Computed values

| compound | symmetry | system | experiment | method | remark | result |
|---|---|---|---|---|---|---|
| cubic TiMnCoGe | #216 | Co_Ge⁰ defect, 32-atom supercell, elemental reference states | - | DFT (r2SCAN) | doubtful | formation energy 1.65 eV |
| monoclinic PbSnS2(010) slab | #12 | 6.2 Å thick | - | DFT-PBEsol | - | calculated smallest direct gap 0.386 eV |
| Mg5Pd4In4 | I4/m | (110) surface, 8.6 Å film | - | HISS | - | calculated band gap 0.00 eV |
| tetragonal TiNbMoGa | #99 | Nb_Ti⁰ defect, calculated in a cell of 32 atoms | - | DFT (r2SCAN) | - | mean outward shift of the defect site's first shell of neighbours 0.012 Å; largest shift of a host atom 0.030 Å |
| rhombohedral Bi2S2Te | #166 | - | - | r2SCAN+D3(BJ) | - | volume 28.8 Å³/atom |
| C15 TaV2 | - | In_Ta defect, 1 out of 8 | - | DFT-PBEsol | - | substitution energy 0.90 eV |
| BaPt2GeBi | P21/m | (010) surface, 9.3 Å film | - | DFT (r2SCAN) | - | surface energy 0.65 J/m2 |
| trigonal RbFeMo2O8(10-10) slab | #147 | 14.8 Å thick | - | AM05 | not the ground state | largest spin moment on one atom 3.966 μB |
| tetragonal TaRhAl2 | #123 | - | - | DFT (r2SCAN) | - | density of states within about 0.4 eV of the Fermi level 0.301 states/eV per atom |
| tetragonal NiAgCu2(100) slab | #139 | 9.3 Å thick | - | DFT (r2SCAN) | - | work function 4.59 eV |
| orthorhombic Sr2LaRh4Sb3 | #21 | Ni_Rh defect (site 1 of 3), 1 out of 12 | - | DFT-PBEsol | - | density of states within about 0.4 eV of the Fermi level 0.634 states/eV per atom |
| orthorhombic Ir4NiPd4 | #44 | - | - | DFT (r2SCAN) | - | volume 14.1 Å³/atom |
| Ti2TaSn | P4/mmm | - | - | PET-OMat-S (machine-learned potential) | - | lowest optical phonon at the zone centre (negative if imaginary) 121.5 cm⁻¹ |
| tetragonal Hf4MoPd | #123 | - | - | MACE-MPA-0 (machine-learned potential) | - | bulk modulus 133 GPa |
| rhombohedral SbSnPS6 | #146 | Cd_Sb defect, 1 out of 4 | - | DFT (LDA) | - | substitution energy -0.54 eV |
| Pt2SnBi | P-6m2 | - | - | optB86b-vdW | - | density of states within about 0.2 eV of the Fermi level 0.413 states/eV per atom; mean Fermi velocity 8.392 10⁵ m/s |
| rhombohedral Ca3LaAl8 | #160 | - | - | MACE-MPA-0 (machine-learned potential) | - | formation energy -0.38 eV/atom |
| ZrF4 | I41/amd | Ti substituting for Zr, 1 in 8 | - | hybrid DFT (HSE06) | - | lattice constant a 6.467 Å; lattice constant c 5.780 Å; mean distance from the doped site to its 8 nearest neighbours 2.014 Å; change in volume per atom -1.734 % |
| orthorhombic CaIrGa4(001) slab | #51 | 20.7 Å thick | - | DFT (r2SCAN) | - | work function 3.33 eV |
| cinnabar-type HgSe | P3221 | - | HgSe (F-43m): band gap = 0.0 eV (zero-gap material) | HSEsol | - | calculated widest gap near the Fermi level 1.401 eV; calculated gap between filled and empty levels 1.401 eV |
| tetragonal BaTiNiP2 | #119 | Ni_P⁰ defect, calculated in a cell of 25 atoms | - | DFT (r2SCAN) | - | calculated gap between filled and empty levels 0.000 eV |
| orthorhombic FeOs3In12 | #38 | - | - | DFT-PBEsol | - | median energy of the optical transitions 2.453 eV; energy of mixing from OsIn3 and FeIn3 in the P42/mnm structure 3.012 meV/atom |
| trigonal CsScGeBr6 | #149 | - | - | DFT-PBEsol | doubtful | mean electron effective mass 8.46 m_e |
| α-V2O5 | #59 | Ir_V defect, 1 out of 8 | undoped V2O5 (orthorhombic alpha-V2O5, Pmmn): optical gap = 2.47 eV (powder, UV-Vis absorption) | DFT (r2SCAN) | - | calculated widest gap near the Fermi level 0.779 eV; calculated gap between filled and empty levels 0.779 eV |
| trigonal SnGe5Se5Te | #156 | V_Te⁰ defect, calculated in a cell of 48 atoms | - | DFT-PBEsol | - | mean outward shift of the defect site's first shell of neighbours -0.233 Å; largest shift of a host atom 0.802 Å |
| tetragonal Li4OBr2 | #139 | Pt_Li defect (10-fold site), 1 out of 36 | - | hybrid DFT (HSE06) | - | lattice constant a 3.909 Å; lattice constant c 14.25 Å; mean distance from the doped site to its 2 nearest neighbours 1.944 Å; change in volume per atom 3.461 % |
| W3MoSi8 | P4/mmm | Ti substituting for Mo, 1 in 4 | - | DFT (r2SCAN) | - | density of states within about 0.4 eV of the Fermi level 0.161 states/eV per atom |
| Ga2AlPAs2 | Imm2 | - | - | DFT-PBEsol | - | volume 21.9 Å³/atom |
| TaNb5W4Mo2 | I4mm | - | - | DFT (r2SCAN) | - | formation energy -0.09 eV/atom |
| trigonal Hf6PdAs2 | #157 | - | - | DFT-PBEsol | - | density of states within about 0.4 eV of the Fermi level 0.613 states/eV per atom |
| Ba3Pd3Cu | - | (001) film, about 15 Å thick (on the ordered crystal's own axes) | - | DFT (r2SCAN) | - | work function 2.37 eV |
| CdI2 | - | neutral Cd vacancy in a sheet, 36-atom cell | - | HSE12 | - | net spin moment of the cell 2 μB |